Simulation summary

Formula  Space group  Functional  Atomic volume [Å³/atom]  measured
LiGa(CO₃)₂  No. 148  r2SCAN  9  -
NaCa4SnSi2  I4/mcm  r2SCAN  28  -
NaPd₂H₅  No. 65  r2SCAN  9  -
RbNaMn₂N₂  No. 129  r2SCAN  20  -
BaZn8  Fm-3m  r2SCAN  19  -
foordite SnNb₂O₆  -  HSE06  13  volume = 12.87 Å³/atom (diffraction)
TaVO₄  No. 18  r2SCAN+rVV10  11  -
Lu₂AuO₂I₃  No. 2  r2SCAN  30  -
FeAu(CN)3  P-1  r2SCAN  17  -
FeO(OH)  No. 8  r2SCAN+U  12  FeO(OH) (Cmc21): volume = 9.31 Å³/atom (diffraction)
Y2MgCo2  P4/mbm  r2SCAN  21  -
LiTaO₃  No. 52  r2SCAN  11  LiTaO3 (R3c): volume = 10.56 Å³/atom (diffraction)
NaSi₂B₁₂O₅  No. 12  r2SCAN+rVV10  9  -
Fe₆Si₂P  No. 189  PBE  11  -
Hf₂Ir₂Au  No. 127  PBE  18  -
LiLaMgAg  No. 216  r2SCAN  24  -